First-principles data

At the r2SCAN+rVV10 level, the barium neodymium gallium oxide BaNdGaO4 [P212121] shows an atomic volume of 14.6 A^3/atom. Experimentally, it has a volume of 14.85 Å³/atom (diffraction).

According to a photodiode's simulation (drift-diffusion, with HSE06's gap and carriers and r2SCAN+rVV10's spectrum), KIrS2 [R-3m] has a bandwidth-efficiency product (BEP) of 0.00 GHz and a photodiode quantum efficiency (QE) at 850 nm of 0.00 %.

According to DFT-PBEsol, a (01-12)-oriented surface of VCo2Ni intermetallic [R-3m] has a surface energy γ of 3.08 J m-2.

According to DFT (r2SCAN), Bi12TiO20 [I23] has an atomic volume of 16.2 A^3/atom. In experiments on it, the volume is 16.09 Å³/atom (293 K, diffraction).

According to r2SCANh, HgP [R-3m] has a net magnetization of 0.00 μ_B/atom.

According to DFT (r2SCAN), Sr3CaSi8 [R32] has a ΔE_f of -0.41 eV atom⁻¹.

According to DFT (r2SCAN), the indium carbide In4C3 [R-3m] has a ΔE_f of 0.89 eV atom⁻¹.

According to DFT (r2SCAN), Mn12Os17 intermetallic [I-43m] has a modulus of rigidity (G) of 90 GPa and an elastic modulus of 240 GPa.

At the r2SCAN+rVV10 level, the sodium zinc indium telluride NaZn2InTe4 [I-42m] shows a density of 4.99 g/cm3, a decomposition energy (negative if stable) of 59 meV/atom and a crystal binding energy relative to isolated atoms of 2.72 eV atom⁻¹.

At the hybrid DFT (HSE06) level, Ba2CuUO6 [I4/m] (remark: the magnetic order is undecided) shows a maximum magnetic moment on an individual atom of 0.74 μB, a μ_0M of 0.00 T and an energy by which FM order is favored over the best competing order of 0.0 meV per magnetic atom.

At the r2SCAN+rVV10 level, the bismuth cadmium selenide Bi4CdSe7 [P21/m] (temperature: 300) shows a phonon thermal conductivity along the c axis at 300 K from r2SCAN Boltzmann transport calculations of 0.49 W/m-K.

According to r2SCAN+rVV10, the hafnium nitride Hf2N [Pnnm] has a density of 13.51 g/cm3, a crystal binding energy relative to isolated atoms of 7.47 eV atom⁻¹ and a N(E_F) of 0.372 per eV per atom.

According to hybrid DFT (HSE06), AuAsS [P21/m] has a computed band-gap energy of 0.54 eV.

According to r2SCANh, of the electrons alone, at long wavelengths, LN-type ZnSnO3 has a Δn of 0.033 and a refractive index n of 2.015.

According to DFT (r2SCAN), the scandium selenide Sc3Se4 [Cmmm] has an atomic volume of 22.8 A^3/atom.

According to DFT (r2SCAN), a (11-21)-oriented surface of Er5HgTl3 intermetallic [P63/mcm] has a surface energy γ of 1.18 J m-2.

According to DFT (r2SCAN), K2MnCr2S6 [Cm] has a computed band-gap energy of 1.04 eV.

According to DFT (r2SCAN), tetragonal γ-LiAlO2 has a modulus of rigidity (G) of 55 GPa and an elastic modulus of 139 GPa.

At the a photodiode's simulation (drift-diffusion, with HSE06's gap and carriers and r2SCAN+rVV10's spectrum) level, Ba2S3 [I41md] (remark: for evenly absorbed light, since the calculation absorbs none) shows a photodiode 3 dB bandwidth of 2.83 GHz and a photocurrent density at saturation of 1637.1 A/cm².

According to DFT (r2SCAN), CaRhAl4Si2 [P4/mmm] has an atomic volume of 17.7 A^3/atom.

At the r2SCAN+rVV10 level, the indium aluminum chloride In3AlCl6 [Cmc21] shows an atomic volume of 31.1 A^3/atom.

According to r2SCANh, the strontium titanium oxide SrTi5O11 [P21/c] has a computed band-gap energy of 4.03 eV.

At the r2SCAN+rVV10 level, the actinium indium sulfide Ac3InS6 [Cmc21] shows a density of 5.63 g/cm3, a decomposition energy (negative if stable) of 17 meV/atom and a crystal binding energy relative to isolated atoms of 5.38 eV atom⁻¹.

According to r2SCANh, the lithium calcium gallium nitride LiCaGaN2 [P21/c] has a computed band-gap energy of 3.52 eV.